Compound, Theory, Hill shear modulus [GPa], Young's modulus (Voigt–Reuss–Hill average) [GPa], Isotropic Poisson ratio (VRH), Polycrystalline longitudinal sound velocity [km s⁻¹], Aggregate shear-wave velocity V_S [km s⁻¹], θ_D from the mean sound velocity [K], expt.
CsCl-type iron monosilicide, DFT-PBEsol, 117.8, 306.6, 0.301, 7.836, 4.182, 638.4, "FeSi (P213): shear modulus 116.5 GPa (ultrasonic interferometry with synchrotron X-rays), Young's modulus 312 GPa (polycrystal, 273 K, flexural resonance), Debye temperature 690 K (from elastic constants, ultrasonic elastic constants)"